DFT results

Cd1 S2 Sn1 in R3m, No. 160, two-dimensional (2D) nanosheet, 2-layer-thick film
functional: revTPSS
calculated band gap: 0.7 eV

rocksalt thorium monoarsenide
functional: DFT-r2SCAN
calculated band gap: 0.0 eV

C7 Ge1 Si8 in Pm, No. 6
functional: DFT-r2SCAN
calculated band gap: 0.0 eV

N3 Nb1 Ti1 Zr1 in Imm2, No. 44, (010) slab, 8.9 Å thick
functional: DFT-PBEsol
calculated band gap: 0.0 eV

zincblende cadmium monosulfide, (110) slab, 8.2 Å thick
functional: DFT-PBE
calculated band gap: 1.8 eV
expt.: bulk CdS (sphalerite, F-43m): band gap 2.4 eV

LiF (lithium fluoride)
functional: GW (G₀W₀@PBE)
calculated band gap: 13.7 eV
expt.: band gap 13.7 eV (single crystal, direct)

ordered Ga0.8Al0.2Sb in Imm2, No. 44, (100) slab, 4.3 Å thick
functional: DFT-PBEsol
calculated band gap: 1.0 eV
expt.: Ga0.8Al0.2Sb (alloy, F-43m): band gap 0.94 eV (300 K, cast ingot, p-type 8.6e17 to 2.8e18 cm-3, optical)

NbMoCr2N2 in P4mm, (110) surface, 4.2 Å film
functional: DFT-PBEsol
remark: doubtful
calculated band gap: 0.0 eV

antiperovskite Sr3NSb in Pm-3m
functional: PBE+D3(BJ)
calculated band gap: 0.3 eV
expt.: band gap 1.15 eV (powder, diffuse reflectance)

Al2GaP2As in Imm2
functional: HSE06@PBE
calculated band gap: 2.1 eV

AlN (aluminium nitride), (10-10) slab, 5.4 Å thick
functional: HSE06@PBE
calculated band gap: 3.7 eV
expt.: bulk AlN (2H, P63mc): band gap 6.2 eV (direct)

Ba2YNbO6 (barium yttrium niobate), (110) thin film, ~9 Å thick
functional: DFT-HSE06
calculated band gap: 3.6 eV

L12 Ag3In, (111) slab, 7.3 Å thick
functional: PW91
calculated band gap: 0.0 eV

ordered Hg0.5Cd0.5Te in Fdd2, No. 43
functional: DFT-PBEsol
calculated band gap: 0.0 eV

tetragonal strontium zirconium trioxide in I4/mcm, No. 140
functional: DFT-PBE
calculated band gap: 3.7 eV

AlCl3 (aluminium trichloride) in C2/m, No. 12, two-dimensional (2D) nanosheet, 3-layer-thick film
functional: r2SCAN+D4
calculated band gap: 6.0 eV